First-principles data

PBE+D3(BJ) gives a $\mathrm{Br_{S}}$ center (next to 1 Cu and 3 Ga) in copper gallium sulfide CuGaS$_{2}$ (space group Pmn2$_{1}$) (1-in-16 replacement) an a of 3.875 Å, a cell parameter along the b axis of 7.518 Å, a unit-cell parameter c of 5.275 Å, a mean dopant-site bond length (CN = 4) of 2.722 Å and a volumetric strain based on volume per atom of 2.907 %.
PBE gives the (10-10) face of lithium chloride LiCl (space group P6$_{3}$mc) (slab thickness = 13.6 Å) a CBM depth below vacuum of 1.71 eV.
r2SCAN+rVV10 predicts that Cr substituting for W in 3R-WS2 (space group R3m) (1 in 16) (remark: doubtful) has a substitution energy of 0.89 eV.
SCAN gives a neutral $\mathrm{Vac_{Ge}}$ center (site 2 of 2) in Si$_{3}$CGe$_{2}$ (space group P3m1) (24-atom cell, chemical potentials of the pure elements) (remark: doubtful: it includes the strain energy of another functional's geometry) a defect formation energy of 2.30 eV.
PBE gives a Pt$_{2}$GeSi(010) slab (space group Pmc2$_{1}$) (slab thickness = 18.3 Å) a specific surface energy of 1.59 J/m².
PBEsol predicts that a zinc-blende CdO(110) slab (slab thickness = 7.2 Å) has a mean nearest-neighbour distance of 2.131 Å, a vertical distance between the film's topmost and bottommost nuclei of 5.464 Å and a separation of the closest pair of atoms of 2.085 Å.
HSE06 gives a neutral $\mathrm{B_{i}}$ center in wurtzite BN (36-atom supercell) (remark: doubtful) a total spin moment m$_{s}$ of the cell of 0.000 μB and a largest local spin magnetic moment μ$_{spin}$ of 0.000 μB.
PBEsol predicts that the (10-10) surface of InGa5N6 (space group P31m) (14.6 Å film) has a specific surface energy of 1.77 J/m².
PBEsol predicts that a $\mathrm{P_{S}}$ center in a sheet of HfTiS$_{2}$Se$_{2}$ (1-in-12 replacement) has a substitution energy of 2.28 eV.
SevenNet-0 (machine-learned potential) predicts that C38-type MnAlGe has a cell volume per atom of 15.1 Å^3/atom. In the lab, it shows a volume of 15.15 Å³/atom (diffraction).
PBE+D3(BJ) gives Ga$_{2}$TeS (space group P-6m2) a cell volume per atom of 25.6 Å^3/atom.
PBE gives a chalcopyrite CuGaSe$_{2}$(110) slab (slab thickness = 6.0 Å) an ionisation energy of 5.33 eV.
SevenNet-l3i5 (machine-learned potential) predicts that a neutral $\mathrm{Cd_{i}}$ center in cadmium tin arsenide CdSnAs$_{2}$ (space group R-3m) (28-atom cell, chemical potentials of the pure elements) has a defect formation energy of 0.48 eV.
r2SCAN+D4 gives the (11-20) face of strontium aluminum silicide SrAlSi (space group P-6m2) (slab thickness = 4.2 Å) (remark: doubtful) an electronic density of states near the Fermi level (within about 0.2 eV) of 1.093 states/eV per atom.
WC predicts that a nanosheet of Pt$_{3}$S$_{2}$Se$_{4}$ (remark: doubtful: it includes the strain energy of another functional's geometry) has a formation energy from the elements of -0.38 eV atom⁻¹.
r2SCAN predicts that a Li$_{2}$HOI(001) slab (space group Pnma) (slab thickness = 9.9 Å) has an ionisation energy of 6.02 eV.
LDA gives a nanosheet of orthorhombic SnSe (space group Pnma) (number of layers: 1) a CBM depth below vacuum of 3.79 eV. Measurements on SnSe (orthorhombic (GeS-type, Pnma)) find an electron affinity of 4.03 eV ((100) face, photoemission plus optical absorption).
PBE predicts that Li$_{2}$Ge$_{2}$TaNbO$_{10}$ (space group P2$_{1}$/m) has a formation energy from the elements of -2.30 eV atom⁻¹.
PBE gives the (010) surface of HfZrO4 (space group Pmmn) (3.6 Å film) an ionisation energy of 6.06 eV.
PBE predicts that a (111) surface slab of Ni$_{3}$Fe intermetallic (thickness ≈ 8 Å, Pd substituted for the outermost Ni) has a largest local spin magnetic moment μ$_{spin}$ of 3.041 μB.
SCAN predicts that Si substituting for Al (next to 8 Al and 4 Ta) in Ta3Al5 (space group P4/mmm) (20% Si) has an electronic density of states near the Fermi level (within about 0.4 eV) of 0.463 states/eV per atom.
PBE gives the (001) face of rubidium lithium fluoride RbLiF$_{2}$ (space group C2/c) (slab thickness = 11.6 Å) (remark: doubtful: it includes the strain energy of another functional's geometry) a specific surface energy of 0.45 J/m².
PBEsol+D3(BJ) predicts that a neutral $\mathrm{Vac_{In}}$ center in indium gallium nitride InGaN$_{2}$ (space group R3m) (28-atom supercell) has a total spin moment m$_{s}$ of the cell of 3.001 μB and a largest local spin magnetic moment μ$_{spin}$ of 0.485 μB.
PET-MAD-S 1.6 (machine-learned potential) gives a neutral Nb vacancy (next to 3 S and 3 Se) in Nb2S3Se (space group P3m1) (24-atom cell, from the pure elements) (remark: doubtful: it includes the strain energy of another functional's geometry) a defect formation energy of 5.00 eV.